Simulation summary

| Formula | Symmetry | System | Theory | Result | expt. |
|---|---|---|---|---|---|
| D022 TaAl<sub>3</sub> | - | lithium-on-tantalum substitution, 1-in-9 replacement | DFT-r2SCAN | unit-cell parameter a 3.841 Å; c-axis length 8.510 Å; ⟨d⟩ from the doped site to its 12 NNs 2.822 Å; ΔV/V (per-atom volumes) 0.347 % | - |
| Sr2NiGe | R3m | - | DFT-r2SCAN | unit-cell parameter a 4.228 Å; c-axis length 24.59 Å | - |
| Nb1 V1 W2 | F-43m | iron-on-tungsten substitution (next to 4 V and 4 W), 12.5% Fe-doped | DFT-r2SCAN | unit-cell parameter a 6.263 Å; ⟨d⟩ from the doped site to its 8 NNs 2.687 Å; ΔV/V (per-atom volumes) -2.141 % | - |
| Ag3 As1 O4 | R3c | - | DFT-r2SCAN | unit-cell parameter a 8.698 Å; c-axis length 10.62 Å; crystal density 6.620 g/cc; avg. NN distance r<sub>NN</sub> 1.919 Å | Ag3 As1 O4 (phase not stated): density = 6.657 g/cm³ (298 K, cubic) |
| Ca2 In3 Rh1 | R-3m | zirconium-on-calcium substitution, 1-in-8 replacement | DFT-r2SCAN | unit-cell parameter a 5.883 Å; c-axis length 13.74 Å; ⟨d⟩ from the doped site to its 16 NNs 3.375 Å; ΔV/V (per-atom volumes) -1.656 % | - |
| TaRu5Al4 | P4/mmm | Cu substituting for Ru (next to 4 Al, 6 Ru and 4 Ta), 1 in 20 | DFT-r2SCAN | unit-cell parameter a 3.039 Å; c-axis length 14.97 Å; ⟨d⟩ from the doped site to its 14 NNs 2.836 Å; ΔV/V (per-atom volumes) -0.105 % | - |
| ordered Sn<sub>0.125</sub>Si<sub>0.375</sub>Ge<sub>0.5</sub> | Pm | - | DFT-r2SCAN | unit-cell parameter a 6.973 Å; lattice constant b 4.022 Å; c-axis length 13.34 Å | - |
| Pt1 S6 Sn3 Te2 | Cm | gallium-on-tin substitution (next to 4 S and 2 Te), 1-in-12 replacement | DFT-r2SCAN | unit-cell parameter a 12.79 Å; lattice constant b 7.670 Å; c-axis length 7.413 Å; ⟨d⟩ from the doped site to its 6 NNs 2.624 Å; ΔV/V (per-atom volumes) -1.605 % | - |
| Ni3 Pt1 Si5 | P3m1 | palladium-on-nickel substitution (next to 1 Pt and 7 Si), 1-in-12 replacement | DFT-r2SCAN | unit-cell parameter a 3.756 Å; c-axis length 10.01 Å; ⟨d⟩ from the doped site to its 8 NNs 2.503 Å; ΔV/V (per-atom volumes) 1.783 % | - |
| ordered Mg<sub>0.5</sub>Zn<sub>1.5</sub>RhSi | P3m1 | bismuth-on-silicon substitution (site 1 of 2), 1-in-8 replacement | DFT-r2SCAN | unit-cell parameter a 4.134 Å; c-axis length 8.322 Å; ⟨d⟩ from the doped site to its 3 NNs 2.588 Å; ΔV/V (per-atom volumes) 3.227 % | - |
| pyrite-type PdSe<sub>2</sub> | - | hafnium-on-palladium substitution, 1-in-8 replacement | DFT-r2SCAN | unit-cell parameter a 6.274 Å; ⟨d⟩ from the doped site to its 6 NNs 2.666 Å; ΔV/V (per-atom volumes) 1.778 % | - |
| As1 Au1 Eu1 | P6<sub>3</sub>/mmc | - | DFT-PBEsol | unit-cell parameter a 4.417 Å; c-axis length 7.996 Å; crystal density 10.42 g/cc; avg. NN distance r<sub>NN</sub> 2.780 Å; separation of the closest pair of atoms 2.550 Å | a = 4.445, c = 8.285 Å |
| S1 Ti1 | P-6m2 | carbon-on-sulfur substitution, 1-in-27 replacement | DFT-r2SCAN | unit-cell parameter a 3.256 Å; c-axis length 3.201 Å; ⟨d⟩ from the doped site to its 6 NNs 2.298 Å; ΔV/V (per-atom volumes) -0.902 % | - |
| Co4 Ta1 W1 | P6<sub>3</sub>mc | - | DFT-r2SCAN | unit-cell parameter a 4.671 Å; c-axis length 7.630 Å; crystal density 13.83 g/cc; avg. NN distance r<sub>NN</sub> 2.454 Å; separation of the closest pair of atoms 2.319 Å | - |
| Cr3 O8 Zn2 | C2/m | - | DFT-r2SCAN | unit-cell parameter a 10.13 Å; lattice constant b 5.823 Å; c-axis length 4.965 Å | - |
| ordered Hf<sub>0.75</sub>Zr<sub>0.25</sub>SSe | P2/m | - | r2SCAN+D3(BJ) | unit-cell parameter a 6.401 Å; lattice constant b 3.697 Å; c-axis length 12.19 Å | - |